First-principles data

With hybrid DFT (HSE06), we obtain for tetragonal SrTiO$_3$ (P4mm, No. 99) a computed E$_g$^dir of 3.788 eV. Measurements on SrTiO3 (cubic perovskite) find a smallest direct gap of 3.75 eV (298 K, Gamma-Gamma). Calculations on Pd2MnNiO4 (C2/m) (on the lattice of Pd2CoNiO4) with DFT (r2SCAN) yield a computed band gap E$_g$ of 0.0 eV. With DFT (PBE), we obtain for a sheet of SnSe2 (+1.2% biaxial strain in its plane) a VBM depth below vacuum of 6.1 eV. With WC, we obtain for monoclinic RhCo$_2$ (C2/m, No. 12) a computed band gap E$_g$ of 0.0 eV. Calculations on CuCrO2 (R-3m) with WC (remark: not the ground state) yield an E$_f$ of -1.5 eV/atom. As measured, it has a formation enthalpy of -670.8 kJ/mol (delafossite 3R, powder, 298 K, third-law analysis of literature emf data with measured heat capacity). Calculations on trigonal EuCdZnP$_2$ (P3m1, No. 156) with PW91 yield a max. atomic spin moment m$_s$ of 6.732 Bohr magnetons. With DFT (r2SCAN), we obtain for a sheet of Zr2P2ClBr (+1% biaxial strain in its plane) (remark: doubtful) a CBM depth below vacuum of 3.9 eV. Calculations on orthorhombic Al$_2$SeS (Pmn2$_1$, No. 31) (+1% [001] uniaxial strain, lateral dimensions fixed) with DFT (PBE) yield a ⟨d$_{NN}$⟩ of 2.359 Å, a shortest bond length from Se to its first coordination sphere of 2.438 Å and a d$_{max}$ from Se to its first coordination shell of 2.487 Å. Calculations on ScAlGa2N4 (Pm) with HSE06+D3(BJ)-ATM yield a computed band gap E$_g$ of 3.8 eV. Calculations on Ba2LaTaO6 (P4/mmm) with AM05 yield an average volume per atom of 16 Å³ per atom. With DFT (PBE), we obtain for fluorite-type Al2Cu (Fm-3m) (+1% biaxial strain in the (111) plane) an average volume per atom of 16 Å³ per atom. In the lab, unstrained Al2Cu (I4/mcm) shows a volume of 14.96 Å³/atom (diffraction). With DFT (PBEsol), we obtain for rhombohedral SiZrO$_4$ (R$\bar{3}$m, No. 166) an average volume per atom of 9 Å³ per atom. In experiments on SiZrO4 (I41/amd), the volume is 10.97 Å³/atom (diffraction). Calculations on a nanosheet of TiSnS$_4$ with DFT (PBE) yield a length of lattice vector a of 3.549 Å, a b of 6.295 Å, a ⟨d$_{NN}$⟩ of 2.485 Å and a vertical height h between the lowest and highest atoms of 2.905 Å. Calculations on tetragonal KNaMnF$_4$ (P4/mmm, No. 123) with DFT (r2SCAN) yield a net magnetization of 0.0 Bohr magnetons per atom. Calculations on Pb2Zr2N3Br3 (Pmm2) with DFT (PBE) yield an average volume per atom of 25 Å³ per atom. Calculations on Mg2Cd2HgTe5 (R3m) with PET-MAD-S 1.6 (machine-learned potential) yield an E$_f$ of -0.7 eV/atom. With PBE+D3(BJ), we obtain for zinc-blende AlP (F$\bar{4}$3m, No. 216) (remark: without LO-TO splitting) a highest Γ-point phonon frequency of 443 cm-1. Measurements on it find a zone-centre TO phonon of 439 cm⁻¹ (sphalerite, 298 K). Calculations on elpasolite (K$_2$NaAlF$_6$) (under biaxial strain of +1.5% in the (111) plane) with MACE-MPA-0+D3(BJ) (machine-learned potential) yield a strain energy E$_s$ of 1.696 meV/atom and a mean in-plane stress (negative in compression) of 1.304 GPa. Calculations on SnGeSi (P3m1) (-2% uniaxial strain along [11-20]) with DFT (PBEsol) yield an average volume per atom of 25 Å³ per atom. Calculations on hexagonal Mn$_5$Ge$_3$ (P6$_3$/mcm, No. 193) (with the lattice vectors of Mn$_5$Si$_3$) with AM05 yield a net magnetization of 1.5 Bohr magnetons per atom. Measurements on unstrained Mn5Ge3 (Mn5Si3 type, P63/mcm) find a saturation moment per atom of 1.56 μB. Calculations on monoclinic Hf$_2$ZrTiSi$_4$ (Pm, No. 6) (under biaxial strain of +1.6% in the (010) plane) with DFT (PBE) yield an average volume per atom of 17 Å³ per atom. With DFT (PBEsol), we obtain for Hg2Zn2S3Se (P3m1) (remark: without LO-TO splitting) a highest Γ-point phonon frequency of 323 cm-1. Calculations on LiNiGa2 (Fm-3m) with DFT (r2SCAN) yield a second-order elastic constant C$_{44}$ of 95.38 GPa, a Hill-averaged Poisson ratio of 0.285, a polycrystalline longitudinal sound velocity of 5.217 km s⁻¹, a transverse acoustic velocity v$_T$ in polycrystalline form of 2.862 km s⁻¹ and an elastic-constant Debye temperature T$_D$ of 409.3 K. With DFT (r2SCAN), we obtain for monoclinic AlIn$_3$N$_4$ (Cm, No. 8) (under biaxial strain of -1.5% in the (010) plane) a conduction-band effective mass of 0.11 m0.